LDA predicts that Li$_{2}$TaNbO$_{6}$ (lithium tantalum niobium oxide) in C2, No. 5 ((001)-plane biaxial strain: -0.75%) has a theoretical band gap of 3.65 eV.

HSE06@PBE predicts that Ge$_{2}$SiN$_{4}$ in I$\bar{4}$2d, No. 122 (-1.5% strain applied along the [100] axis) has a theoretical band gap of 3.88 eV.

GW (G₀W₀@PBE) predicts that Ga$_{2}$AlP$_{3}$ (gallium aluminum phosphide) in P3m1, No. 156 has a theoretical band gap of 2.22 eV.

optB88-vdW predicts that Ti$_{2}$SiGe in Pmmm, No. 47 (5 GPa) has a theoretical band gap of 0.00 eV.

PBE predicts that HfO2 in Pca21 has a theoretical band gap of 4.45 eV. Experimentally, HfO2 (amorphous) has a band gap of 5.7 eV (electron energy loss spectroscopy).

HSE06@PBE predicts that Ba$_{2}$ZrSnO$_{6}$ (barium zirconium tin oxide) in P4/mmm, No. 123 ((100)-plane biaxial strain: -1.5%) has a theoretical band gap of 4.34 eV. In the lab, unstrained BaZr0.5Sn0.5O3 (alloy, Pm-3m) shows a band gap of 4.2 eV (UV-vis diffuse reflectance at room temperature).

WC gives Ag2GaAlS4 in I-4 (+1.6% biaxial strain in the (001) plane) a theoretical band gap of 1.47 eV.

BLYP gives Sc$_{2}$Se$_{3}$ (scandium selenide) in Pnma, No. 62 (under biaxial strain of +2% in the (100) plane, other dimensions fixed) a theoretical band gap of 0.43 eV. Experiment gives unstrained Sc2Se3 (Fddd) a band gap of 2.13 eV.

PBE gives SiO$_{2}$ in P6$_{2}$22, No. 180 (+1.5% strain applied along the [1$\bar{1}$00] axis) a theoretical band gap of 6.05 eV. As measured, unstrained SiO2 (phase not stated) has a band gap of 8.8 eV.

r2SCAN gives tetragonal ZrO$_{2}$ (1.5 GPa) a theoretical band gap of 4.60 eV. Measurements on ZrO2 (tetragonal, P42/nmc) at ambient pressure find a band gap of 5.8 eV.

PBE predicts that HfZrC$_{2}$ (hafnium zirconium carbide) in R$\bar{3}$m, No. 166 (under +2.25% shear between [1$\bar{1}$00] and [11$\bar{2}$0]) has a theoretical band gap of 0.00 eV.

PBEsol gives WMn$_{3}$P$_{2}$As$_{2}$ in Pm, No. 6 ((001)-plane biaxial strain: +2.4%) a theoretical band gap of 0.00 eV.

GFN1-xTB (tight binding) gives open-framework Si (Si24) ((100)-plane biaxial strain: +3%) a theoretical band gap of 0.39 eV. In experiments on unstrained Si (orthorhombic o-Si24 (CAS zeolite type), Cmcm), the band gap is 1.3 eV (quasidirect, approximate).

GW (G₀W₀@PBE) gives InGa$_{3}$O$_{6}$ (indium gallium oxide) in R3, No. 146 (+1.5% strain applied along the [0001] axis) a theoretical band gap of 3.69 eV. Experimentally, (In0.25Ga0.75)2O3 (alloy) has a band gap of 4.55 eV (PLD film).

PBEsol predicts that cubic double perovskite MoZnSr$_{2}$O$_{6}$ has a theoretical band gap of 2.04 eV. In the lab, MoZnSr2O6 (I4/m) shows a band gap of 2.7 eV (powder, diffuse reflectance).

PBEsol predicts that Hf3Mn in P4/mmm has a theoretical band gap of 0.00 eV.